First-principles data

caesium hexafluorosilicate (Fm-3m) by HSE06@PBE → computed Eg (direct) 9.491 eV
Pd2Cd3 (P-3m1) by DFT (PBEsol) → computed energy band gap 0.00 eV
NaMgSb (P4/nmm) by DFT (PBEsol) → volume 27.0 Å³ per atom [experimental value: volume 27.57 Å³/atom (diffraction)]
PdAuSnSb (P3m1) by DFT (PBEsol) → bulk modulus B0 106 GPa
InAlN2 (R3m), -0.8% biaxial strain in the (0001) plane by DFT (PBEsol) → electron effective mass 0.13 m0
α-alane (aluminium hydride), at 10 GPa by DFT (PBEsol) → Debye characteristic temperature from elastic data 1040 K
TiNiGe (F-43m), on the lattice of TiNiSn by DFT (PBEsol) → computed Eg (direct) 1.261 eV
RhO2 (P42/mnm), at 6 GPa by DFT (PBEsol) → (V − V0)/V0 -2.143 %